When CdGeO3 (R-3c, rhombohedral) (pressurized to 20 GPa) is calculated with PBEsol, the V/N is 9.6 A^3/atom. Experimentally, CdGeO3 (C2/c) at ambient pressure has a volume of 13.41 Å³/atom (diffraction). We ran revTPSS on Ni3Ir2 (I4/mmm, tetragonal) and found that its V/N is 11.9 A^3/atom. When Ag2TeBr6 (R-3, rhombohedral) (R3 chemical order, 33% hetero-pairs) is calculated with r2SCAN+D3(BJ), the V/N is 27.2 A^3/atom. When W2B (I4/mcm, tetragonal) (pressurized to 3 GPa) is calculated with HSE06, the V/N is 12.1 A^3/atom. In the lab, W2B (I4/mcm) at ambient pressure shows a volume of 12.26 Å³/atom (diffraction).